LuYO3 (space group #156) by SCAN => calculated VBM–CBM gap 4.7 eV
AlBP2 (space group #156), -1% biaxial strain in the (11-20) plane by DFT-PBEsol => lattice strain Δd/d_0 of the (11-20) planes 0.506 %
wurtzite AlN (space group P63mc) by DFT (LDA) => atomic volume 10 Å³/atom; vs measured: volume 10.43 Å³/atom (diffraction)
ZrTi2NbN4 (space group P4mm) by DFT-PBEsol => atomic volume 10 Å³/atom